InLi6Ba2 (No. 164) (+3% uniaxial strain parallel to [0001]) was studied in PET-OMat-S (machine-learned potential), where its atomic volume equals 29 Å³/atom.
Ti7Mn2 (C2/m) (+1.6% biaxial strain in the (001) plane) was studied in SevenNet-l3i5 (machine-learned potential), where its atomic volume equals 15 Å³/atom.
Within rev-vdW-DF2, Ta8Te3 (No. 166) is found to have an atomic volume of 20 Å³/atom.
C6H8I4Hg2N2 (No. 2) was studied in HSE06+D3(BJ), where its atomic volume equals 17 Å³/atom.
Within CHGNet 0.3.0 (machine-learned potential), AlFe2B2 MAB phase is found to have an atomic volume of 9 Å³/atom. In experiments on AlFe2B2 (Cmmm), the volume is 9.28 Å³/atom (diffraction).
Ru3WNb2Ti2 (No. 99) (P4mm configuration, 17% heteroatomic pairs) was studied in r2SCAN, where its atomic volume equals 15 Å³/atom.
Within PET-MAD-S 1.6 (machine-learned potential), Al3LaMg4 (No. 123) is found to have an atomic volume of 24 Å³/atom.
Within r2SCAN, BiYTl2S4 (No. 10) is found to have an atomic volume of 27 Å³/atom.
Within r2SCAN, ScY2LaP4 (No. 10) is found to have an atomic volume of 23 Å³/atom.
Within MACE-MPA-0 (machine-learned potential), Al3Co6MoTi2 (No. 123) is found to have an atomic volume of 12 Å³/atom.
GeC (No. 160) was studied in PET-MAD-S 1.6 (machine-learned potential), where its atomic volume equals 12 Å³/atom.
Within HISS, SnGa2ZnN4 (No. 6) is found to have an atomic volume of 12 Å³/atom.
Ag2GeSSe2 (No. 36) (+2.4% (001) biaxial strain) was studied in PBEsol, where its atomic volume equals 24 Å³/atom.
TlOsI6 (No. 166) was studied in PBEsol, where its atomic volume equals 45 Å³/atom.
Within SevenNet-0+D3(BJ) (machine-learned potential), ordered CsLaTe0.5Se1.5 (No. 156) (+3% (11-20) biaxial strain) is found to have an atomic volume of 38 Å³/atom.
stannite SnCdCu2Te4 was studied in r2SCAN, where its atomic volume equals 30 Å³/atom.
WOCl2 (No. 12) (under 1.5 GPa) was studied in rev-vdW-DF2, where its atomic volume equals 18 Å³/atom.
Within HSE06, BaSi7P10 (No. 1) (+1.6% (001) biaxial strain) is found to have an atomic volume of 21 Å³/atom.
AuVTi2 (No. 123) was studied in PBEsol, where its atomic volume equals 15 Å³/atom.
Al2SrO4 (No. 4) (-1% (100) biaxial strain) was studied in PBEsol, where its atomic volume equals 14 Å³/atom. In the lab, unstrained Al2SrO4 (P21) shows a volume of 13.71 Å³/atom (diffraction).
IrIn3O (No. 167) was studied in PBEsol, where its atomic volume equals 17 Å³/atom.
ordered Cd0.6Hg0.4S0.2Te0.8 (No. 160) was studied in PET-OMat-S (machine-learned potential), where its atomic volume equals 34 Å³/atom.
Within PBEsol, PdIrHf (No. 63) is found to have an atomic volume of 17 Å³/atom.
WCoP2 (No. 194) was studied in r2SCAN, where its atomic volume equals 13 Å³/atom.
Within HSE06+D3, C4Cl3CoO4Ge (R3) is found to have an atomic volume of 20 Å³/atom.
Te (Pnnm) was studied in rev-vdW-DF2, where its atomic volume equals 38 Å³/atom. Experiment gives Te (P3121) a volume of 33.94 Å³/atom (diffraction).
Within PBEsol, MoSe2 (No. 136) is found to have an atomic volume of 21 Å³/atom.
C9H3Cl2NO2S (No. 15) was studied in r2SCAN+D3(BJ), where its atomic volume equals 13 Å³/atom. In experiments on C9H3Cl2NO2S (C2/c), the volume is 13.11 Å³/atom (120 K, diffraction).
ordered In0.25Ga0.25Al0.5P0.5Sb0.25As0.25 (No. 8) was studied in PBEsol, where its atomic volume equals 24 Å³/atom.
Within PET-OMat-S (machine-learned potential), C14 TaCo2 (P63/mmc) (+0.5% biaxial strain in the (0001) plane) is found to have an atomic volume of 13 Å³/atom. In experiments on unstrained TaCo2 (Fd-3m), the volume is 12.59 Å³/atom (diffraction).
Within r2SCAN, Bi2Na2O2SSe (No. 35) (Cmm2 ordering) is found to have an atomic volume of 19 Å³/atom.
Within PET-OMat-S (machine-learned potential), Pd8Sn3Pb (Pm) (-2% uniaxial strain along [100]) is found to have an atomic volume of 18 Å³/atom.